First-principles data

Formula; Space group; System; Functional; Result; observed
LuTaN₂; P6₃/mmc; -; r2SCAN meta-GGA; energy of formation -1.7 eV/atom; -
Rh2Ir; Immm; -; r²SCAN, from the optical spectrum; plasma energy of the free electrons 8.52 eV; -
Mg9Si5; P63/m; -; r2SCAN meta-GGA; "density 2.20 g/cm³; energy above competing phases 70 meV/atom; cohesive energy 2.89 eV/atom"; -
CoSc(BO₃)₂ (101̄4); R3̄; spin polarization neglected; r2SCAN meta-GGA; surface energy 1.1 J/m2; -
CdAu2SiTe4; I-42m; -; HSE06+D3; "calculated least direct gap 0.53 eV; calculated band gap with spin-orbit coupling 0.32 eV; density 7.40 g/cm³; energy above competing phases 62 meV/atom"; -
Ti₇MnFe₁₆Si₈; R3m; -; r2SCAN meta-GGA; "density 7.00 g/cm³; energy above competing phases 35 meV/atom; cohesive energy 5.08 eV/atom; states at Fermi level 0.22 per eV per atom"; -
HoTaC₂; R3̄m; -; anisotropic Eliashberg theory in r²SCAN; superconducting temperature by anisotropic Eliashberg theory in r2SCAN 0.2 K; -
Sr₈LaY₇Te₄S₁₂; R3m; -; DFT (PBEsol); "density 4.86 g/cm³; energy above competing phases 89 meV/atom; states at Fermi level 0.41 per eV per atom"; -
InS; R3m; -; r2SCAN meta-GGA; calculated band gap 1.3 eV; InS (Pnnm): band gap 1.9 eV (single crystal, 300 K, optical measurements)
Pd₄H₃; Cmmm; -; DFT (PBEsol); net moment 0.0 μB/atom; -
Rb₂₀Ge₅O₄; I222; -; DFT (PBEsol); "density 2.16 g/cm³; states at Fermi level 0.53 per eV per atom"; -
CuAlGe₂P₄; I4̄; -; r2SCAN meta-GGA; bulk modulus 92 GPa; -
Al₂Si₂O₇; Fdd2; -; r2SCAN meta-GGA; volume 10 Å³/atom; -
WMoB₄ (012); Pmmn; -; r2SCAN meta-GGA; work function 4.6 eV; -
TmZrPtAgSn2; R3m; -; r²SCAN+rVV10; energy of formation -0.8 eV/atom; -
HfRuTe; F4̄3m; -; r2SCAN meta-GGA; net moment 0.0 μB/atom; -